1. ordered Sn0.125Ge0.125Si0.75 (P-42m): SevenNet-l3i5 (machine-learned potential) formation enthalpy 0.09 eV atom⁻¹
2. PdAu3 (P-6m2): WC density of states N(E) averaged over approximately EF ± 0.2 eV 0.420 states/eV per atom, average Fermi velocity 8.035 10⁵ m/s
3. In2Al2Sb3As (R3m): GGA-PBEsol (remark: doubtful: it includes the strain energy of another functional's geometry) formation enthalpy -0.12 eV atom⁻¹
4. ordered Sn0.375Si0.125Ge0.5 (Cm), (001)-plane biaxial strain: +0.5%: GFN1-xTB (tight binding) ΔE vs. the undeformed cell 0.359 meV/atom, mean in-plane stress σ∥ (positive = tensile) 0.411 GPa
5. ordered Ge0.25Si0.75 (Cm), +0.75% strain applied along the [100] axis: GFN1-xTB (tight binding) me* 0.38 mₑ
6. θ-tantalum mononitride (P-6m2), (0001)-plane biaxial strain: -3%: GGA-PBE cell volume per atom 10.3 Å3/atom [measured: unstrained TaN (P-6m2): volume 10.78 Å³/atom (diffraction)]
7. NaAgB2Te4 (I422): GGA-PBE formation enthalpy 0.05 eV atom⁻¹
8. Si3GeSn2 (I-4m2), 2 GPa: GW (G0W0 from PBE) computed smallest valence-to-conduction band gap at the same k-point 0.775 eV
9. Hf3SnS8 (P-3m1): PBE+D3(BJ) computed smallest valence-to-conduction band gap at the same k-point 1.626 eV
10. ZnCdIn4Se8 (C2): GGA-PBEsol cell volume per atom 27.4 Å3/atom
11. Ge2BiGaTe5 (P3m1), +2% strain applied along the [1-100] axis: r2SCAN+rVV10 (remark: doubtful: the cells may differ in a second way, such as a distortion that only some of them made, so their differences needn't come from the stated change) density of states N(E) averaged over approximately EF ± 0.2 eV 0.306 states/eV per atom, ΔE vs. the undeformed cell -1.810 meV/atom
12. WAg (R-3m): GGA-PBEsol formation enthalpy 0.58 eV atom⁻¹
13. ScTaO2 (Pnnm): GGA-PBEsol longest O bond length in the first coordination shell 2.245 Å
14. KNaTa2S6 (P4/mmm), 2 GPa: GGA-PBEsol (remark: doubtful) density of states N(E) averaged over approximately EF ± 0.2 eV 0.299 states/eV per atom
15. Mo3InSe3 (P63/m), -3% strain applied along the [11-20] axis: GGA-PBE computed bandgap 0.00 eV [measured: unstrained Mo3InSe3 (P63/m): band gap 0 eV (a metal, no gap)]
16. NiAs-type scandium monotelluride, NiAs-type input structure: PET-OMAD-S (machine-learned potential) formation enthalpy -1.24 eV atom⁻¹